Computed values

Fe6 Mn1 Si1 (Cmmm) was studied in r2SCAN meta-GGA, where its largest atomic magnetic moment equals 3.74 μ_B, its magnetisation μ$_{0M}$ equals 1.24 T, its spin polarization ratio at the Fermi energy (absolute value) equals 40 % and its energy by which FM order is favored over the best competing order equals -19 meV per magnetic atom.

Within r2SCAN meta-GGA, B3 Cr1 Ni1 (Cmcm) is found to have a largest atomic magnetic moment of 1.75 μ_B, a magnetisation μ$_{0M}$ of 0.00 T, a spin polarization ratio at the Fermi energy (absolute value) of 0.00 % and an energy by which FM order is favored over the best competing order of -80.7 meV per magnetic atom.

Ag8Be4Sn2TaMoTe16 (P1) was studied in r2SCAN+rVV10 (remark: the magnetic order is undecided), where its largest atomic magnetic moment equals 1.47 μ_B, its magnetisation μ$_{0M}$ equals 0.04 T and its energy by which FM order is favored over the best competing order equals -1 meV per magnetic atom.

Within r2SCAN+U+rVV10, F6 Hg2 Ni1 (P$\bar{3}$) is found to have a largest atomic magnetic moment of 1.75 μ_B, a magnetisation μ$_{0M}$ of 0.00 T and an energy by which FM order is favored over the best competing order of -1 meV per magnetic atom.

Fe2 Ge2 Si1 Zr3 (Cmcm) was studied in r2SCAN meta-GGA (remark: the magnetic order is undecided), where its largest atomic magnetic moment equals 2.36 μ_B, its magnetisation μ$_{0M}$ equals 0.37 T, its spin polarization ratio at the Fermi energy (absolute value) equals 4 % and its energy by which FM order is favored over the best competing order equals 0.0 meV per magnetic atom.

Fe7Co (Im-3m) was studied in r2SCAN meta-GGA, where its largest atomic magnetic moment equals 2.82 μ_B, its magnetisation μ$_{0M}$ equals 2.55 T, its spin polarization ratio at the Fermi energy (absolute value) equals 64 % and its energy by which FM order is favored over the best competing order equals 174 meV per magnetic atom.

Within r2SCAN meta-GGA, Lu15 O48 Ta1 Tc1 W7 (P1) is found to have a largest atomic magnetic moment of 1.68 μ_B, a magnetisation μ$_{0M}$ of 0.00 T and an energy by which FM order is favored over the best competing order of -1 meV per magnetic atom.

Fe1 Mg1 Rh2 (Fm$\bar{3}$m) was studied in r2SCAN meta-GGA, where its largest atomic magnetic moment equals 3.42 μ_B, its magnetisation μ$_{0M}$ equals 0.92 T, its spin polarization ratio at the Fermi energy (absolute value) equals 3 % and its energy by which FM order is favored over the best competing order equals 193 meV per magnetic atom.

Si (P2/m) was studied in r2SCAN meta-GGA, where its largest atomic magnetic moment equals 0.23 μ_B, its magnetisation μ$_{0M}$ equals 0.00 T and its energy by which FM order is favored over the best competing order equals -7 meV per magnetic atom.

Within r2SCAN meta-GGA, Co3 Ga2 Y1 (Cmmm) is found to have a largest atomic magnetic moment of 1.80 μ_B, a magnetisation μ$_{0M}$ of 0.00 T, a spin polarization ratio at the Fermi energy (absolute value) of 0.00 % and an energy by which FM order is favored over the best competing order of -18 meV per magnetic atom.

Within r2SCAN meta-GGA, CsZnAmSe2S (Cmcm) (remark: the magnetic order is undecided) is found to have a largest atomic magnetic moment of 5.96 μ_B, a magnetisation μ$_{0M}$ of 0.39 T and an energy by which FM order is favored over the best competing order of 1 meV per magnetic atom.

HfCoSi (Pnma) was studied in r2SCAN meta-GGA, where its largest atomic magnetic moment equals 0.80 μ_B, its magnetisation μ$_{0M}$ equals 0.22 T, its spin polarization ratio at the Fermi energy (absolute value) equals 16 % and its energy by which FM order is favored over the best competing order equals 17 meV per magnetic atom.

Within r2SCAN meta-GGA, Mn4Fe10Hg3 (P-4m2) is found to have a largest atomic magnetic moment of 3.75 μ_B, a magnetisation μ$_{0M}$ of 0.00 T, a spin polarization ratio at the Fermi energy (absolute value) of 0.00 % and an energy by which FM order is favored over the best competing order of -39 meV per magnetic atom.

Within r2SCAN meta-GGA, F12 Mg3 Mo2 (P$\bar{4}$2$_{1}$m) is found to have a largest atomic magnetic moment of 1.67 μ_B, a magnetisation μ$_{0M}$ of 0.00 T and an energy by which FM order is favored over the best competing order of -11 meV per magnetic atom.

Cl9 H4 Mn2 N1 Rb4 (I$\bar{4}$m2) was studied in r2SCAN+rVV10, where its largest atomic magnetic moment equals 4.34 μ_B, its magnetisation μ$_{0M}$ equals 0.00 T and its energy by which FM order is favored over the best competing order equals -73 meV per magnetic atom.

Within HSE06 hybrid DFT, Ge1 Ni4 O6 (Pmma) is found to have a largest atomic magnetic moment of 1.71 μ_B, a magnetisation μ$_{0M}$ of 0.00 T and an energy by which FM order is favored over the best competing order of -73 meV per magnetic atom.

V$_{6}$Ni$_{16}$Si$_{7}$ G-phase was studied in r2SCAN meta-GGA, where its largest atomic magnetic moment equals 1.79 μ_B, its magnetisation μ$_{0M}$ equals 0.12 T, its spin polarization ratio at the Fermi energy (absolute value) equals 4 % and its energy by which FM order is favored over the best competing order equals -30 meV per magnetic atom.

Within r2SCAN meta-GGA, Al8 Mo4 Si1 Zn3 (P4/mmm) is found to have a largest atomic magnetic moment of 0.54 μ_B, a magnetisation μ$_{0M}$ of 0.00 T, a spin polarization ratio at the Fermi energy (absolute value) of 0.00 % and an energy by which FM order is favored over the best competing order of -17 meV per magnetic atom.

infinite-layer SrCuO$_{2}$ (P4/mmm) was studied in r2SCAN+U, where its largest atomic magnetic moment equals 0.54 μ_B and its magnetisation μ$_{0M}$ equals 0.00 T.

Within HSE06 hybrid DFT, Mg6V2O9 (P-31m) (remark: the magnetic order is undecided) is found to have a largest atomic magnetic moment of 1.51 μ_B, a magnetisation μ$_{0M}$ of 0.00 T and an energy by which FM order is favored over the best competing order of -65 meV per magnetic atom.

Within r2SCAN meta-GGA, Sb1 V1 (Cmcm) is found to have a largest atomic magnetic moment of 2.21 μ_B, a magnetisation μ$_{0M}$ of 0.00 T, a spin polarization ratio at the Fermi energy (absolute value) of 0.00 % and an energy by which FM order is favored over the best competing order of -188 meV per magnetic atom.

Ni1 O3 Te1 (Pnma) was studied in HSE06 hybrid DFT, where its largest atomic magnetic moment equals 1.72 μ_B, its magnetisation μ$_{0M}$ equals 0.00 T and its energy by which FM order is favored over the best competing order equals -21 meV per magnetic atom. Experimentally, Ni1 O3 Te1 (Pnma) has an ordered moment of 1.88 μB (for Ni, along b, 2.5 K, neutron powder diffraction).

Cu5 Li1 O12 Pt6 (P2/m) was studied in r2SCAN meta-GGA, where its largest atomic magnetic moment equals 0.57 μ_B, its magnetisation μ$_{0M}$ equals 0.03 T, its spin polarization ratio at the Fermi energy (absolute value) equals 15 % and its energy by which FM order is favored over the best competing order equals -19 meV per magnetic atom.

Ni1 Pt3 (P$\bar{3}$m1) was studied in r2SCAN meta-GGA, where its largest atomic magnetic moment equals 1.19 μ_B, its magnetisation μ$_{0M}$ equals 0.00 T, its spin polarization ratio at the Fermi energy (absolute value) equals 0.00 % and its energy by which FM order is favored over the best competing order equals -28 meV per magnetic atom.

Within r2SCAN meta-GGA, Ga4 Ti3 V1 (Pmma) is found to have a largest atomic magnetic moment of 1.26 μ_B, a magnetisation μ$_{0M}$ of 0.00 T, a spin polarization ratio at the Fermi energy (absolute value) of 0.00 % and an energy by which FM order is favored over the best competing order of -64 meV per magnetic atom.

Mo1 N8 Sc2 Ti5 (C2/m) was studied in r2SCAN meta-GGA, where its largest atomic magnetic moment equals 0.42 μ_B, its magnetisation μ$_{0M}$ equals 0.03 T and its spin polarization ratio at the Fermi energy (absolute value) equals 1 %.

Within r2SCAN+rVV10, Cl14 Co14 Rb1 Si14 Y21 (P$\bar{3}$) is found to have a largest atomic magnetic moment of 0.61 μ_B, a magnetisation μ$_{0M}$ of 0.00 T, a spin polarization ratio at the Fermi energy (absolute value) of 0.00 % and an energy by which FM order is favored over the best competing order of -5 meV per magnetic atom.

Within r2SCAN meta-GGA, Al4 Fe7 Ga1 (P$\bar{3}$m1) is found to have a largest atomic magnetic moment of 2.63 μ_B, a magnetisation μ$_{0M}$ of 1.29 T, a spin polarization ratio at the Fermi energy (absolute value) of 52 % and an energy by which FM order is favored over the best competing order of 23 meV per magnetic atom.

Within r2SCAN+U, Mo3 O12 V2 (Pbcn) is found to have a largest atomic magnetic moment of 1.46 μ_B, a magnetisation μ$_{0M}$ of 0.00 T and an energy by which FM order is favored over the best competing order of -4 meV per magnetic atom.

MoNiP6 (C2/m) was studied in r2SCAN meta-GGA (remark: the magnetic order is undecided), where its largest atomic magnetic moment equals 1.26 μ_B, its magnetisation μ$_{0M}$ equals 0.17 T and its spin polarization ratio at the Fermi energy (absolute value) equals 76 %.

Within r2SCAN+U, Ag3Ru2Sb(SO4)6 (P1) (remark: the magnetic order is undecided) is found to have a largest atomic magnetic moment of 0.66 μ_B, a magnetisation μ$_{0M}$ of 0.00 T and an energy by which FM order is favored over the best competing order of 0.0 meV per magnetic atom.

Within r2SCAN0, Au1 O32 Sr16 Zr7 (P$\bar{1}$) (remark: the magnetic order is undecided) is found to have a largest atomic magnetic moment of 0.32 μ_B.